Formula	Symmetry	System	Method	Computed lowest direct bandgap [eV]	measured
AlGa<sub>2</sub>As<sub>3</sub>	Imm2	-	GLLB-SC	1.371	-
lonsdaleite (C)	P63/mmc	(0001) surface, 10.4 Å film, hydrogen-capped	HSE06@PBE	3.118	bulk C (diamond): smallest direct gap 7.3 eV (E0' transition)
HfSrCO(11-20) surface	R3m	5.2 Å thin film	HSE06@PBE	1.104	-
AlGaO<sub>3</sub>(11-20) surface	R3c	7.4 Å thin film	HSE06@PBE	3.795	AlGaO3 (alloy, R-3c): band gap 6.45 eV (film, XPS energy-loss onset)